First-principles data

compound & space group & system & theory & remark & result & observed \\
\hline
TlNbO4 & Pnc2 & fixed InNbO4 cell & GGA-PBEsol & - & low-frequency dielectric constant 31.2 & - \\
Rb2SeCl4IBr & I4mm & - & PET-MAD-S 1.6 (machine-learned potential) & - & GH 6.85 GPa; VRH-averaged elastic modulus E 17.55 GPa; highest phonon frequency at q = 0 for the cell used in the calculation 262.0 1/cm; polycrystalline Poisson's ratio ν (Hill average) 0.281; longitudinal acoustic velocity (polycrystalline average) 2.552 km/s; polycrystalline shear wave velocity 1.409 km/s & - \\
CdAlSbTe & R3m & - & HSE & - & calculated band gap Eg 1.67 eV & - \\
Cu2NiPbO4 & P2/m & - & vdW-DF-cx & not the ground state & electronic density of states near the Fermi level (within about 0.2 eV) 0.165 states/eV per atom; spin polarization near EF 79.28 %; highest spin moment of any atom 1.466 μB & - \\
ZrIrLiAl & F-43m & - & SevenNet-l3i5 (machine-learned potential) & - & cell volume per atom 16.0 Å³ per atom & - \\
NiCuAg3 & Cm & at p = 16 GPa & r²SCAN & - & lowest zone-center optical phonon frequency (negative if imaginary) 126.5 1/cm & - \\
PbHgSTe & Cm & - & r²SCAN & without LO-TO splitting & highest optical phonon frequency at Γ 309 1/cm & - \\
AgCu2Al & Pmm2 & - & r2SCAN+rVV10 & - & calculated band gap Eg 0.00 eV & - \\
HgZnTe2 & P-4m2 & - & TASK & - & calculated band gap Eg 0.89 eV & - \\
Sn2GeSe6 & R-3 & - & HSE06+D3(BJ) & - & cell volume per atom 23.6 Å³ per atom & - \\
GaSb2BP4 & Pm & - & evGW0@r2SCAN & - & calculated Eg (direct) 1.600 eV & - \\
CsMgAgSe2 & Cmme & - & SevenNet-0 (machine-learned potential) & - & cell volume per atom 31.9 Å³ per atom & - \\
MgZn2CdS2Se2 & Pm & - & HSE & - & calculated band gap Eg 2.53 eV & - \\
GaAl3AsSb3 & Amm2 & at p = 2 GPa & r²SCAN & - & lowest zone-center optical phonon frequency (negative if imaginary) 49.06 1/cm & - \\
Fe6PbSi & P4/mmm & - & PET-OMat-S (machine-learned potential) & - & elastic stiffness c44 104.1 GPa; polycrystalline Poisson's ratio ν (Hill average) 0.309; longitudinal acoustic velocity (polycrystalline average) 4.388 km/s; polycrystalline shear wave velocity 2.307 km/s; Debye temperature from elastic constants 329.5 K & - \\
AlB2-type zirconium boride & - & +4.5% [11-20]/[1-100] shear strain & HSE & - & calculated band gap Eg 0.00 eV & - \\
strontium dioxide & Cmcm & - & GGA-PBEsol & - & heat of formation -1.95 eV atom⁻¹ & SrO2 (I4/mmm): formation enthalpy = -641.42 kJ/mol (298 K) \\
zinc-blende boron monophosphide & F-43m & ε_[110] = +1%, uniaxial & GGA-PBEsol & - & E_strained − E_unstrained 1.308 meV atom⁻¹; σ (uniaxial, tension positive) 3.722 GPa & - \\
Hg2GeSiAs4 & I-42m & - & HSE & - & cell volume per atom 24.8 Å³ per atom & - \\
CsMgBeBr5 & P1 & on the lattice of CsMgBeCl5 & r²SCAN & without LO-TO splitting & highest optical phonon frequency at Γ 560 1/cm & - \\
VMo & P4/nmm & - & HSE & - & electronic density of states near the Fermi level (within about 0.2 eV) 0.650 states/eV per atom; ⟨vF⟩ 6.120 10⁵ m/s & - \\
Cs2CuAuCl6 & I4/mmm & - & GGA-PBEsol & doubtful & low-frequency dielectric constant 18.3 & - \\
AuPbTeF & P4/nmm & at p = 6 GPa & HSE & - & calculated Eg (direct) 1.537 eV & - \\
Pt2In & P-1 & - & HSE & - & calculated band gap Eg 0.00 eV & - \\
Zr4CSb2P & P-3m1 & - & GGA-PBEsol & - & electronic density of states near the Fermi level (within about 0.2 eV) 0.539 states/eV per atom; GH 51.17 GPa; VRH-averaged elastic modulus E 136.4 GPa; elastic stiffness c11 162.6 GPa; elastic stiffness c12 119.6 GPa; elastic stiffness c13 112.8 GPa & - \\
K4NaAg3O4 & I-42m & - & r²SCAN & doubtful: the cell and its end members may not have kept one structure & ΔH_mix relative to KNaO (P4/nmm) and KAgO (P4/nmm) 3.661 meV atom⁻¹ & - \\
CaZn3S4 & Amm2 & - & DFT-LDA & - & calculated Eg (direct) 1.701 eV & - \\
WRu3In2 & P4/mmm & - & PET-OMat-S (machine-learned potential) & - & cell volume per atom 16.3 Å³ per atom & - \\
Al8Si & I4/mmm & - & PET-MAD-S 1.6 (machine-learned potential) & - & elastic stiffness c44 29.37 GPa; polycrystalline Poisson's ratio ν (Hill average) 0.375; longitudinal acoustic velocity (polycrystalline average) 6.472 km/s; polycrystalline shear wave velocity 2.892 km/s; Debye temperature from elastic constants 388.1 K & - \\
molybdenum monophosphide & Pnma & - & DFT-LDA & - & cell volume per atom 14.0 Å³ per atom & MoP (P-6m2): volume = 14.35 Å³/atom (diffraction) \\
CsH2SI & Pmma & - & PET-OMat-S (machine-learned potential) & doubtful: it relaxed to a cell whose proportions differ from the given one's by over 8% & heat of formation -0.77 eV atom⁻¹ & - \\
ZrCuIn5 & P4/mmm & - & HSE03 & - & electronic density of states near the Fermi level (within about 0.2 eV) 0.446 states/eV per atom & - \\